| Compound | Symmetry | Case | Functional | Remark | Top optical phonon [cm-1] | lab value |
|---|---|---|---|---|---|---|
| InCuTe2 | R-3m | - | PET-OMat-S (machine-learned potential) | without LO-TO splitting | 128 | - |
| zinc-blende GaAs | F-43m | -1.5% biaxial strain in the (001) plane | PBE+D3(BJ) | without LO-TO splitting | 280 | unstrained GaAs (F-43m): highest zone-centre phonon = 267.5 cm⁻¹ (zone-centre TO phonon) |